Within r²SCAN+rVV10, trigonal Be2Tl3NaF8 in P-3m1 is found to have a bulk modulus B of 46 GPa.

Within r²SCAN+U, hexagonal WGdRa2O6 in P6_3/mmc is found to have a crystallographic density Dx of 9.04 g/cm³ and a ΔE vs. competing phases of 46 meV atom⁻¹.

monoclinic SnFr4Po2Se in Cm was studied in r²SCAN+rVV10, where its net magnetic moment μ equals 0.00 μB per atom.

Within r²SCAN, cubic ZnMn2Po4 in Fd-3m is found to have a formation enthalpy of -0.24 eV atom⁻¹.

monoclinic RbFeO5S in P2_1 was studied in HSE, where its average volume per atom equals 17.9 Å3/atom.

tetragonal CoK2H6 in I4/mmm was studied in r²SCAN, where its crystallographic density Dx equals 1.87 g/cm³, its ΔE vs. competing phases equals 91 meV atom⁻¹ and its cohesive energy of the solid equals 2.43 eV atom⁻¹.

Experiment gives TiAs2O7 (C2/c) a volume of 12.46 Å³/atom (298 K, diffraction). monoclinic titanium pyroarsenate in C2/c was studied in r²SCAN, where its average volume per atom equals 12.6 Å3/atom.

ZrBeSi in P63/mmc was studied in GGA-PBE, where its average volume per atom equals 14.6 Å3/atom.